Computed values

formula & symmetry & system & experiment & theory & remark & result \\
\hline
CdZn4S3Te2 & R3m & - & - & DFT (r2SCAN) & - & computed E$_{g}$^dir 0.829 eV \\
SrHOBr & P6$_{3}$mc, no. 186 & - & - & DFT (r2SCAN) & - & cell volume per atom 20.2 A^3/atom \\
GeTe$_{3}$ & P4/mmm, no. 123 & - & - & hybrid DFT (HSE06) & - & lowest q = 0 optical phonon frequency ν$_{opt}$ (minus sign if imaginary) -105.6 cm⁻¹ \\
gamma-germanium nitride & Fd$\bar{3}$m, no. 227 & at 2.5 GPa & - & hybrid DFT (HSE06) & - & computed band gap 3.48 eV \\
HfV$_{4}$W intermetallic & F$\bar{4}$3m, no. 216 & - & - & hybrid DFT (HSE06) & - & density of states within about 0.2 eV of the Fermi energy 1.200 states/eV per atom; elastic stiffness constant C$_{11}$ 142.5 GPa; elastic stiffness constant C$_{12}$ 243.6 GPa; elastic stiffness constant C$_{44}$ 28.79 GPa \\
Cu$_{2}$ZnSiSSe$_{3}$ & Cm, no. 8 & -0.8% biaxial strain in the (001) plane & - & DFT (PBEsol) & - & computed band gap 0.62 eV \\
Sr4S3Se & Pm-3m & - & - & WC & - & hole eff. mass (directional harmonic avg.) 0.478 m₀ \\
CdPb2Sn2Te5 & Imm2 & - & - & hybrid DFT (HSE06) & - & ΔE$_{f}$ -0.37 eV per atom \\
MgHf2C & R3m & - & - & SCAN & - & density of states within about 0.2 eV of the Fermi energy 0.570 states/eV per atom; average electron speed at the Fermi level 3.527 10⁵ m/s; total-energy difference E − E_P63/mmc 7.80 meV per atom \\
S1 Se1 Te1 Zn3 & Cc & - & - & DFT (PBEsol) & - & transverse sound velocity v$_{t}$ of the polycrystalline aggregate 2.339 km s⁻¹; elastic Debye temperature θ$_{D}$ 273.9 K \\
Nb3VNi8 & Immm & - & - & DFT (r2SCAN) & - & cell volume per atom 12.6 A^3/atom \\
SrAgTeCl & P4/nmm, no. 129 & - & - & DFT (r2SCAN) & - & static relative permittivity 14.5 \\
TiNbVW & F-43m & +0.75% biaxial strain in the (001) plane & - & DFT (r2SCAN) & - & crystal density 9.747 g/cm³; average nearest-neighbor distance 2.749 Å; minimum first-shell coordination distance d$_{min}$ of V 2.749 Å; maximum first-shell bond length around vanadium 2.749 Å; strain component in the direction normal to (001) -0.833 % \\
beta-lithium aluminide & Fd$\bar{3}$m, no. 227 & - & - & rev-vdW-DF2 & - & density of states within about 0.2 eV of the Fermi energy 0.186 states/eV per atom; average electron speed at the Fermi level 5.404 10⁵ m/s \\
ZnO & P63mc & - & - & MACE-MPA-0 (machine-learned potential) & without LO-TO splitting & ω$_{max}$(Γ) 520 cm⁻¹ \\
In$_{2}$Al$_{2}$N$_{3}$As & Pmm2, no. 25 & - & - & DFT (PBEsol) & without LO-TO splitting & ω$_{max}$(Γ) 617 cm⁻¹ \\
CsHSe & Ama2, no. 40 & - & - & DFT (PBEsol) & - & effective mass of electrons 0.33 m₀ \\
TiMo$_{3}$S$_{6}$Te$_{2}$ & P3m1, no. 156 & - & - & HSE06+D3(BJ) & - & cell volume per atom 18.3 A^3/atom \\
HgF2 & Pnma & - & - & hybrid DFT (HSE06) & - & unit-cell edge length a 5.880 Å; unit-cell parameter b 3.797 Å; lattice constant c 7.473 Å; crystal density 9.498 g/cm³; average nearest-neighbor distance 2.265 Å; minimum first-shell coordination distance d$_{min}$ of F 2.242 Å \\
hafnium ruthenium silicide (HfRu$_{2}$Si$_{2}$) & I4/mmm, no. 139 & - & - & hybrid DFT (HSE06) & - & cell volume per atom 15.2 A^3/atom \\
Hf$_{3}$NbPdIn intermetallic & Pm, no. 6 & - & - & PET-OMat-S (machine-learned potential) & - & cell volume per atom 20.1 A^3/atom \\
PdNb2S4Se2 & C2/m & +1% uniaxial strain along [010] & - & r2SCAN+D3(BJ) & - & density of states within about 0.2 eV of the Fermi energy 0.168 states/eV per atom; strain energy per atom 0.978 meV per atom; uniaxial stress σ (positive in tension) 1.502 GPa \\
CoTiNi2N & P4/mmm & - & - & MS0 & - & magnetic moment 0.25 μB/atom \\
rhombohedral lanthanum aluminate & R$\bar{3}$c, no. 167 & -1.2% uniaxial strain along [1-100] & unstrained LaAlO3 (pseudocubic perovskite, R-3c): density = 6.51 g/cm³ (single crystal, 298 K); unstrained LaAlO3 (pseudocubic, R-3c): a = 3.792 Å (298 K, pseudocubic cell) & DFT (r2SCAN) & - & unit-cell edge length a 5.325 Å; lattice constant c 13.16 Å; crystal density 6.545 g/cm³; average nearest-neighbor distance 2.019 Å; minimum first-shell coordination distance d$_{min}$ of O 1.891 Å; maximum first-shell bond length around oxygen 1.905 Å \\
Ti$_{4}$W intermetallic & I4/m, no. 87 & - & - & HSE03 & - & density of states within about 0.2 eV of the Fermi energy 1.258 states/eV per atom \\
AgZn2Al & I-4m2 & - & - & DFT (PBEsol) & - & cell volume per atom 15.2 A^3/atom \\
La$_{4}$Sc intermetallic & R$\bar{3}$m, no. 166 & at 2 GPa & - & PET-MAD-S 1.6 (machine-learned potential) & - & cell volume per atom 31.7 A^3/atom \\
Ga7N2P2As3 & R3m & -0.75% biaxial strain in the (0001) plane & - & DFT (r2SCAN) & - & strain component in the direction normal to (0001) 0.352 % \\
Zr6C5 & C2/m & - & - & DFT (PBEsol) & - & computed band gap 0.00 eV \\
InAlP2 & P-4m2 & +1.5% biaxial strain in the (100) plane & Al0.5In0.5P (alloy, F-43m): smallest direct gap = 2.69 eV (film, 5 K) & hybrid DFT (HSE06) & - & computed E$_{g}$^dir 2.031 eV \\
Heusler HfPd$_{2}$Sn & Fm$\bar{3}$m, no. 225 & -0.8% biaxial strain in the (001) plane & - & DFT (PBEsol) & - & lowest q = 0 optical phonon frequency ν$_{opt}$ (minus sign if imaginary) 90.38 cm⁻¹ \\
InAl4NAs4 & R3m & - & - & DFT (PBEsol) & - & incompressibility 78 GPa \\